Computed values

* Sn3CGe2 (space group P3m1, #156), neutral tin vacancy defect (next to 1 C), 24-atom simulation cell: DFT-PBEsol largest displacement of a host atom 0.733 Å
* Ta2O5 (space group Cmmm, #65), nitrogen substituting for oxygen (site 3 of 3), site fraction 1/20: DFT (LDA) unit-cell parameter a 3.814 Å, b 13.02 Å, c-axis lattice parameter 3.855 Å, ⟨dNN⟩ (dopant site, 2-fold coordination) 1.926 Å, ΔV_atom/V_atom 0.552 %
* SmOCl (space group P4/nmm): DFT (r2SCAN) volume 18 A^3/atom; vs experimental value: volume 17.76 Å³/atom (diffraction)
* orthorhombic CsPbBr3 (space group Pnma, #62): r²SCAN0 calculated band gap 4.6 eV
* CuAl2-type FeSn2(101) slab, 6.1 Å thin film: DFT-PBEsol (remark: not the ground state) surface energy 1.0 J/m^2
* Mg6P2SbAs (space group C2/m, #12): DFT-PBE ΔEf -0.4 eV/atom
* In3AlGaN2As3(010) slab (space group Cm, #8), 5.8 Å thin film: HSE03 ionization potential 5.3 eV
* Y8Sc4In4SN15 (space group I4mm, #107): DFT (r2SCAN) unit-cell parameter a 6.810 Å, c-axis lattice parameter 19.06 Å
* zincblende Si0.5Ge0.5(110) slab, 9.8 Å thick hydrogen-passivated film: HSE06@PBE electron affinity 3.2 eV
* body-centered tetragonal In: PET-OMat-S (machine-learned potential) (remark: doubtful: it relaxed to a cell whose proportions differ from the given one's by over 8%) volume 28 A^3/atom; vs experimental value: volume 26.02 Å³/atom (diffraction)
* Ir2P (space group Fm-3m, #225): WC electronic density of states near the Fermi level (within about 0.2 eV) 0.312 states/eV per atom, average vF 9.623 10⁵ m/s
* NaCl-type CaSe: DFT (r2SCAN) Poisson's ratio from the Hill-averaged bulk and shear moduli 0.218, longitudinal sound velocity vl (polycrystalline) 5.160 km/s, polycrystalline transverse sound velocity 3.097 km/s, Debye temperature from elastic constants 343.2 K